Computed values

crystal; symmetry; case; theory; remark; volume [Å³/atom]; lab value
zinc-blende aluminum phosphide; F-43m; ε_biax = +0.75% in the (001) plane; GFN1-xTB (tight binding); -; 21.7; -
IrNiSi2; Pmn2_1; -; GGA-PBE; -; 13.6; -
HfPtSe4; P2/m; -; r2SCAN+D3(BJ); -; 23.4; -
MgGeN2; P3m1; -; DFT-LDA; -; 11.7; -
BaCaMn2O6; P4/mmm; -; DFT-LDA; not the ground state; 10.7; -
MgZn2O3; R3; +1.6% biaxial strain in the (0001) plane; GGA-PBEsol; -; 12.0; -
tetragonal perovskite lead titanate; -; uniaxially strained by +1.5% along [110]; revPBE; -; 14.8; unstrained PbTiO3 (P4mm): volume = 12.63 Å³/atom (diffraction)
Ni2SnBi; P-6m2; at 4 GPa; GGA-PBEsol; -; 17.2; -
TiTaNbC3; I4mm; -0.8% biaxial strain in the (001) plane; GGA-PBEsol; -; 10.5; -
Cd5ZnO6; P-3m1; -; GGA-PBEsol; -; 12.5; -
Li6CSe; P-6m2; at 6 GPa; GGA-PBEsol; doubtful; 11.5; -
fluorite-type platinum dialuminide; -; -; GGA-PBE; -; 17.5; volume = 17.20 Å³/atom (diffraction)